With MS0, we obtain for full-Heusler FeCo2Ge (+1.6% uniaxial strain along [111], other dimensions held) an electronic density of states near the Fermi level (within about 0.2 eV) of 0.222 states/eV per atom, a mean Fermi velocity ⟨vF⟩ of 7.138 10⁵ m/s, a spin polarization around the Fermi energy of 43.53 %, a highest spin magnetic moment among all atomic sites of 3.052 μB, a total energy per atom referenced to zero strain of 3.458 meV/atom and a uniaxial stress (+ tensile, − compressive) of 5.722 GPa.

With RPA@r2SCAN, we obtain for Si2TiS3Se3 (P3m1) a heat of formation of -0.82 eV atom⁻¹.

Calculations on Ni2Sn3 (P63/mmc) with DFT-r2SCAN yield a V/N of 18.7 Å^3/atom.

Measurements on TiO2 (phase not stated) find a band gap of 3.2 eV (pure). With MGGAC, we obtain for baddeleyite TiO2 a computed band gap of 2.87 eV.

With DFT-HSE06, we obtain for Ba10CaLa (I4/mmm) (+2% biaxial strain in the (100) plane) a computed band gap of 0.00 eV.

When CuO (monoclinic tenorite, C2/c) is measured, the highest zone-centre phonon is 633.5 cm⁻¹ (powder, in situ Raman). Calculations on CuO (P42/mmc) with DFT-HSE06 (remark: without LO-TO splitting) yield an ω_max(Γ) of 513 1/cm.

Calculations on La3Rh2In3 (P-62m) (on the lattice of Sc3Rh2In3) with DFT-PBEsol yield an electronic density of states near the Fermi level (within about 0.2 eV) of 0.725 states/eV per atom.

With DFT-r2SCAN, we obtain for Hf2ZrGa3Al6 (Fmmm) (at 4 GPa) a min. optical phonon freq. at Γ (imag. as negative) of 74.72 1/cm.

With DFT-PBEsol, we obtain for MgCu2SiTe4 (I-42m) (remark: doubtful) a total (electronic + ionic) dielectric constant of 12.8.

Calculations on MgScZr (I4mm) with TM yield a ρ0λ within the basal plane of 18.05 10⁻¹⁶ Ω m² and a c-axis resistivity–mean free path product of 29.27 10⁻¹⁶ Ω m².

With vdW-DF3-opt1, we obtain for Sr2SnSe3 (P-3m1) a V/N of 28.9 Å^3/atom.

Calculations on Sc2InAl2N5 (I4mm) with DFT-r2SCAN yield a V/N of 10.6 Å^3/atom.